| Crystal | Space group | System | Method | Remark | Result | observed |
|---|---|---|---|---|---|---|
| NiCuAl₂ | P4/mmm | - | revPBE | - | elastic stiffness coefficient c13 120.0 GPa; elastic stiffness coefficient c33 153.8 GPa; elastic stiffness coefficient c44 109.9 GPa; isotropic Poisson ratio (VRH) 0.305; longitudinal sound velocity v_l (polycrystalline) 6.171 km/s; transverse sound velocity v_t of the polycrystalline aggregate 3.267 km/s | - |
| tungstic oxide (WO₃) | Pm-3m | -3% axial strain along [110] at fixed cross-section | r2SCAN meta-GGA | - | calculated minimum vertical band gap 1.601 eV | unstrained WO3 (P21/c): smallest direct gap 3.5 eV (direct optical gap, photoelectrochemical) |
| beta-gallia | C2/m | [001], [010] shear strain component = +3.38% | GFN1-xTB (tight binding) | - | strain energy 0.070 meV atom⁻¹; shear stress -0.015 GPa | - |
| GeSi₂N₄ | Pm | (001) plane strained biaxially by +3%, remaining dimensions unchanged | DFT (PBE) | - | calculated E_g 2.81 eV | - |
| D022 VNi₃ | - | pressure: 1.5 GPa | DFT (PBE) | - | DOS near E_F (about ±0.2 eV) 0.649 states/eV per atom; average v_F 2.770 10⁵ m/s | - |
| orthorhombic SiSe2 | Ibam | -1.5% biaxial strain in the (001) plane | r²SCAN+rVV10 | - | electron effective mass 0.60 m_e | - |
| Zr₄PtSi₃ | Pm | - | MACE-MPA-0 (machine-learned potential) | - | E_f -0.95 eV per atom | - |
| ordered CrI₀.₅Br₂.₅ | - | nanosheet, -2% in-plane biaxial strain | r²SCAN+rVV10 | doubtful | electron affinity χ 4.59 eV | - |
| NbW | R-3m | at 12 GPa | LDA (VWN) | doubtful: it includes the strain energy of another functional's geometry | ΔH relative to Cmmm 533.0 meV atom⁻¹ | - |
| strontium zirconium oxide (SrZrO₃) | Cmcm | biaxially strained by -0.75% in the (001) plane | DFT (PBEsol) | - | calculated E_g 3.49 eV | - |
| wurtzite InP | P63mc | - | WC | - | calculated minimum vertical band gap 0.393 eV | InP (P63mc): band gap 1.42 eV (nanostructure, 300 K, photoluminescence) |
| HfTiW₂Si₄ | Pm | - | DFT (PBEsol) | - | DOS near E_F (about ±0.2 eV) 0.635 states/eV per atom | - |